{"compound": "MnPdPt2O6", "space_group": "Cmmm", "method": "DFT-r2SCAN", "magnetic moment [μB/atom]": 0.0}
{"compound": "VOCl", "space_group": "P2/c", "method": "SCAN", "magnetic moment [μB/atom]": 0.0}
{"compound": "Ba3CoTa2O9", "space_group": "C2/m", "method": "PBE+U", "magnetic moment [μB/atom]": 0.2, "experimental value": "Ba3CoTa2O9 (hexagonal (trigonal) triple perovskite, P-3m1): saturation moment per atom = 0.1033 μB (powder, 2.1 K, magnetisation isotherm)"}
{"compound": "VSSe", "space_group": "P-6m2", "system": "+1% biaxial strain in the (0001) plane", "method": "PBE+D3(BJ)", "magnetic moment [μB/atom]": 0.3}
{"compound": "VSiCSn", "space_group": "P3m1", "method": "rSCAN", "magnetic moment [μB/atom]": 0.8}
{"compound": "W2CoNi", "space_group": "P4/mmm", "method": "DFT-PBE", "remark": "not the ground state", "magnetic moment [μB/atom]": 0.2}
{"compound": "CaCu3Pt4O12", "space_group": "Im-3", "system": "on the lattice of CaCu3Mn4O12", "method": "WC", "magnetic moment [μB/atom]": 0.0}
{"compound": "CoSi", "space_group": "Pnma", "method": "DFT-PBEsol", "magnetic moment [μB/atom]": 0.1}
{"compound": "VTa2NbS8", "space_group": "Pmmm", "system": "-3% biaxial strain in the (001) plane, other dimensions held", "method": "RPBE", "magnetic moment [μB/atom]": 0.1}
{"compound": "CoFe2O4", "space_group": "Fd-3m", "system": "-2% biaxial strain in the (001) plane", "method": "DFT-PBEsol", "magnetic moment [μB/atom]": 0.7, "experimental value": "unstrained CoFe2O4 (inverse spinel, Fd-3m): saturation moment per atom = 0.529 μB (extrapolated to 0 K)"}
{"compound": "cubic double perovskite Sr2NiMoO6", "method": "RPBE", "magnetic moment [μB/atom]": 0.2}
{"compound": "Ti4V4CN7", "space_group": "Amm2", "method": "DFT-PBE", "remark": "doubtful", "magnetic moment [μB/atom]": 0.1}
{"compound": "tetrataenite (NiFe)", "system": "+1% uniaxial strain along [100]", "method": "DFT (LDA)", "magnetic moment [μB/atom]": 1.6, "experimental value": "unstrained Fe0.5Ni0.5 (alloy, Fm-3m): saturation moment per atom = 1.69 μB (experimental value quoted from Swartzendruber et al.)"}
{"compound": "MnHg2Ge2", "space_group": "Fmmm", "method": "vdW-DF-C09", "remark": "not the ground state", "magnetic moment [μB/atom]": 0.1}
{"compound": "Fe7Co", "space_group": "Im-3m", "method": "DFT (LDA)", "magnetic moment [μB/atom]": 2.0}
{"compound": "Ag4VAl3O8", "space_group": "R-3m", "method": "DFT-r2SCAN", "magnetic moment [μB/atom]": 0.1}
{"compound": "MnFePtPd5", "space_group": "Pmmm", "system": "on the lattice of MnFePtNi5", "method": "LAK", "magnetic moment [μB/atom]": 1.1}
{"compound": "Ca2TiVO6", "space_group": "P4/mmm", "method": "DFT (LDA)", "magnetic moment [μB/atom]": 0.0}
{"compound": "RuBiO3", "space_group": "Pm-3m", "method": "DFT-PBEsol", "magnetic moment [μB/atom]": 0.2}
{"compound": "MnFe4Pt2Ni3", "space_group": "Pm", "system": "+1% uniaxial strain along [010]", "method": "DFT-PBE", "magnetic moment [μB/atom]": 1.7}
{"compound": "MnPSe3", "space_group": "C2/m", "system": "on the lattice of MnPS3", "method": "rev-vdW-DF2", "magnetic moment [μB/atom]": 0.8}
{"compound": "VS2", "space_group": "P-3m1", "system": "on the lattice of HfS2", "method": "PBE+D3(BJ)", "magnetic moment [μB/atom]": 0.3}
{"compound": "Fe4CoNi", "space_group": "Pm", "method": "PW91", "magnetic moment [μB/atom]": 2.0}
{"compound": "La2Cr2SiO9", "space_group": "C2/m", "method": "DFT-r2SCAN", "magnetic moment [μB/atom]": 0.3}
{"compound": "CrMn3Ge4", "space_group": "R3", "system": "-3.6% uniaxial strain along [0001], other dimensions held", "method": "DFT-PBEsol", "magnetic moment [μB/atom]": 0.8}
{"compound": "Hf4Zr3Mn", "space_group": "Pmm2", "system": "+2.25% shear strain between [001] and [010]", "method": "DFT-PBE", "magnetic moment [μB/atom]": 0.4}
{"compound": "MnSn2", "space_group": "I4/mcm", "method": "DFT-PBEsol", "magnetic moment [μB/atom]": 0.7}
{"compound": "MgCuCl4", "system": "sheet", "method": "DFT-HSE06", "magnetic moment [μB/atom]": 0.2}
{"compound": "spinel Co2AlO4", "method": "DFT-PBEsol", "magnetic moment [μB/atom]": 1.0}
{"compound": "LaCoAgSi2", "space_group": "I-4m2", "method": "DFT-PBE", "magnetic moment [μB/atom]": 0.2}
{"compound": "Fe2Ru3Ni3", "space_group": "Pmmm", "system": "+2.4% uniaxial strain along [010]", "method": "DFT-PBE", "magnetic moment [μB/atom]": 0.8}
{"compound": "Pb2ZrRuO6", "space_group": "P4/mmm", "method": "DFT (LDA)", "magnetic moment [μB/atom]": 0.1}